Cs2IrF6 (P-3m1): calculated and measured properties

Lattice constant c
- calculated, GGA-PBEsol: 5.027 Å
- lab: 5 Å (hexagonal, X-ray powder diffraction)
- lab: 5.008 Å (296 K, diffraction)

Lattice constant a
- calculated, GGA-PBEsol: 6.185 Å
- lab: 6.24 Å (hexagonal, X-ray powder diffraction)
- lab: 6.242 Å (296 K, diffraction)

Volume
- calculated, BLYP: 20.29 Å³/atom
- calculated, GGA-PBEsol: 18.5 Å³/atom
- calculated, HSE: 19.7 Å³/atom
- calculated, GGA-PBE: 20.31 Å³/atom
- calculated, r²SCAN: 18.69 Å³/atom
- calculated, SevenNet-l3i5 (machine-learned potential): 20 Å³/atom
- lab: 18.78 Å³/atom (296 K, diffraction)